Calculated properties

PBEsol run on V5Au intermetallic [Cmmm] finished: DOS within ~0.2 eV of EF = 0.939 states/eV per atom, G_Hill = 77.72 GPa, E_Hill = 206.8 GPa, Poisson's ratio (Voigt–Reuss–Hill average) = 0.330, longitudinal acoustic velocity (polycrystalline average) = 5.761 km/s, S-wave velocity of the polycrystalline material = 2.901 km/s
LDA run on MgAl2S4 [R-3m] finished: atomic volume = 19.8 Å³ per atom; vs measured: MgAl2S4 (Pnma): volume = 19.10 Å³/atom (diffraction)
SCAN0 run on half-Heusler ZrCoAs, biaxial ε∥ = +2.4%, (001) plane finished: computed lowest direct band-gap energy E_dir = 3.244 eV, strain-induced change in total energy = 19.72 meV per atom, average in-plane stress (tensile positive) = 8.244 GPa
HSE06+D3(BJ) run on indium gallium telluride InGaTe3 [Cmc21], uniaxial strain ε = +4.5% along [100] finished: computed electronic band gap = 0.74 eV
HSE06 run on Ge2Si3C3 [Pm] finished: atomic volume = 12.9 Å³ per atom
PET-OMat-S+D3(BJ) (machine-learned potential) run on Be4SeO7 [F-43m] finished: G_Hill = 126.1 GPa, E_Hill = 309.9 GPa, C11 = 299.7 GPa, C12 = 136.0 GPa, C44 = 168.4 GPa, Poisson's ratio (Voigt–Reuss–Hill average) = 0.229
PBEsol run on indium gallium phosphide InGaP2 [P3m1] finished: atomic volume = 22.7 Å³ per atom
r2SCAN run on gallium mononitride (GaN) [P63/mmc] finished: computed electronic band gap = 1.85 eV; vs measured: GaN (P63mc): band gap = 3.42 eV (direct)
SCAN run on sodium rhodium selenide NaRhSe2 [R-3m] finished: E_form = -0.83 eV per atom
LAK run on CsRbPb2STe2 [Cm], shear strain of +1.8% between the [001] and [010] directions finished: computed lowest direct band-gap energy E_dir = 1.590 eV
PBEsol run on paraelectric barium aluminum oxide, uniaxial strain ε = -1.5% along [1-100] finished: min. optical phonon freq. at Γ (imag. as negative) = 42.61 1/cm
PBEsol run on Ta2GaC [R3m] finished: DOS within ~0.2 eV of EF = 0.345 states/eV per atom, mean Fermi speed = 5.443 10⁵ m/s, G_Hill = 127.9 GPa, E_Hill = 319.7 GPa, C11 = 375.6 GPa, C12 = 114.3 GPa
r2SCAN run on VPdNi intermetallic [P-6m2] finished: E_form = -0.12 eV per atom
r2SCAN run on SbP3 [R3] finished: computed electronic band gap = 0.99 eV
MS-B86bl run on La2Ni2Al [Immm] finished: DOS within ~0.2 eV of EF = 0.773 states/eV per atom
r2SCAN+SOC run on La3SbBiAs [C2/c], at 2 GPa finished: DOS within ~0.4 eV of EF = 0.169 states/eV per atom